| Compound | Symmetry | System | Functional | Remark | Result | lab value |
|---|---|---|---|---|---|---|
| LaAlGe (lanthanum aluminum germanide) | I4₁md | at 1.5 gigapascals | PBE+D3(BJ) | doubtful | DOS within ~0.2 eV of EF 0.170 states/eV per atom | - |
| wurtzite GaN | P63mc | -1% uniaxial strain along [0001] | HSE06@PBE | - | calculated energy gap 3.25 eV | unstrained GaN (2H, P63mc): band gap 3.4 eV |
| BN | Fmm2 | +1% biaxial strain in the (010) plane | LDA | - | E_strain 6.019 meV/atom; mean in-plane normal stress in the tension-positive convention 10.72 GPa | - |
| TiRhCoAl | P4mm | - | PBEsol | - | single-crystal elastic constant C13 152.5 GPa; single-crystal elastic constant C33 317.8 GPa; single-crystal elastic constant C44 89.28 GPa; intraband plasma frequency ωp (isotropic average) 3.289 eV; intraband plasma frequency ωp (E ∥ ab) 3.725 eV; ⟨ρλ⟩ (orientational average) 14.60 10⁻¹⁶ Ω m² | - |
| Zn2SeTe | P-4m2 | - | PBEsol | - | bulk elastic modulus 57 GPa | - |
| RbO₃Cl | R3m | - | WC | - | mean atomic volume 16.8 A^3/atom | volume 17.51 Å³/atom (diffraction) |
| ScAlN₂ | P4̄m2 | - | PBEsol | - | bulk elastic modulus 169 GPa | - |
| BeHgS₂ | P4̄m2 | - | HSE06@PBE | - | calculated energy gap 2.16 eV | - |
| antifluorite Li2S | Fm-3m | at 6 GPa | HSE06 | - | calculated energy gap 4.25 eV | - |
| In₂PN | P4̄m2 | - | PBE | - | calculated energy gap 0.00 eV | - |
| Ga4SbAs3 | P-43m | - | LDA | - | mean atomic volume 23.4 A^3/atom | - |
| Au₂InSn | P6̄m2 | - | PBEsol | - | bulk elastic modulus 91 GPa | - |